* tetragonal SrAcAsTe (P4/nmm): r2SCAN+rVV10 theoretical band-gap energy 0.6 eV
* trigonal LiAlP$_{2}$S$_{6}$ (P312): DFT (r2SCAN) cell volume per atom 20 Å³ per atom
* tetragonal strontium molybdate: r2SCAN+U cell volume per atom 15 Å³ per atom; vs experiment: volume = 14.59 Å³/atom (diffraction)
* stannite CuMn$_{2}$InSe$_{4}$: DFT (PBE) maximum atomic magnetic moment μ$_{max}$ 4.00 μ_B, saturation magnetic polarisation J$_{s}$ 0.00 T, ferromagnetic stabilization energy relative to the lowest competing magnetic order -144 meV per magnetic atom
* ScMgNiSb2 (R3m): PET-OMat corrected by r2SCAN volumetric enthalpy of fusion (based on cold-crystal density) 1.68 kJ/cm³
* orthorhombic antimony telluride (Pnma): hybrid DFT (HSE06) theoretical band-gap energy 0.0 eV; vs experiment: Sb2Te3 (layered quintuple-layer structure, R-3m): band gap = 0.2 eV (scanning tunneling spectroscopy)
* orthorhombic FeGe$_{2}$Se$_{5}$ (C222$_{1}$): DFT (r2SCAN) cell volume per atom 26 Å³ per atom
* α-TiPt: DFT (r2SCAN) (remark: the magnetic order is undecided) magnetic moment per atom 0.0 Bohr magnetons per atom